According to r2SCAN+rVV10, TaNaO$_{3}$ [R$\bar{3}$c] has a CBM effective mass of 0.53 mₑ.
According to HSE06, Cs2P2S6 [Immm] has a computed bandgap of 2.9 eV.
According to r2SCAN+rVV10, AuKPo$_{2}$ [P4/mbm] has a net magnetic moment μ of 0.0 μ_B/atom.
According to HSE06, VLiO$_{3}$ [C2/m] has a computed bandgap of 4.0 eV. As measured, VLiO3 (C2/c) has a band gap of 3.1 eV (powder, 295 K, diffuse reflectance).
At the r2SCAN level, C11b Pd$_{2}$Hf shows a computed bandgap of 0.0 eV.
According to anisotropic Eliashberg theory in PBEsol, with spin-orbit coupling, ThIr2Ge2 [P4/nmm] has a Tc within anisotropic Migdal-Eliashberg theory (SOC included) of 1.4 K.
According to r2SCAN, HfLi$_{2}$N$_{2}$ [P$\bar{3}$m1] has a ρ$_{calc}$ of 7.40 g cm⁻³ and a formation energy with respect to competing phases of -106 meV atom⁻¹.
According to r2SCAN+D4, Ti$_{3}$H$_{5}$Se$_{8}$ [P$\bar{1}$] (remark: the magnetic order is undecided) has a maximum magnetic moment on an individual atom of 0.26 Bohr magnetons, a saturation magnetization of 0.03 T, an absolute spin polarisation at the Fermi level of 48 % and an energy advantage of parallel spin alignment over the best alternative arrangement of 2 meV per magnetic atom.
At the r2SCAN level, Ti$_{2}$NH$_{3}$ [P$\bar{3}$m1] shows a volume per atom of 7 A^3/atom.
According to DD-r2SCANH with spin-orbit coupling, VTaLi$_{2}$O$_{6}$ [R3] has an offset of the lowest direct gap above the band gap computed with DD-r²SCANH of 0.13 eV.
According to r2SCAN, TaPbS$_{2}$ [P6$_{3}$/mmc] has a volume per atom of 22 A^3/atom.
At the PBEsol, with the gap widened to HSE06's level, NaH [P63/mmc] (carriers: holes) shows an ε$_{∞}$ (scissor-corrected to the HSE06 gap) of 2.9 and a static permittivity ε$_{s}$ (HSE06-corrected band gap) of 9.6.
According to r2SCAN, BeP$_{2}$O$_{4}$F$_{4}$ [C2/c] has a computed bandgap of 7.1 eV.
According to DD-r2SCANH with spin-orbit coupling, NaRbTe [Pnma] has an offset of the lowest direct gap above the band gap computed with DD-r²SCANH of 0.00 eV.
According to PBEsol, LiPt2 [Fd-3m] (wavelength: 633, thickness: 10) has a CIE 1976 colour parameter b* of 3, a chroma of 5, a solar absorptivity of a planar surface of 29 %, a T$_{vis}$ (daylight, 10 nm thick film) of 21 %, a hyperbolic bandwidth of 0.00 eV and a polarization contrast in reflectance at 633 nm of 0 points.
According to HSE06, AgCuSe [Cmme] has a volume per atom of 24 A^3/atom. Experiment gives AgCuSe (Pmmn) a volume of 17.57 Å³/atom (diffraction).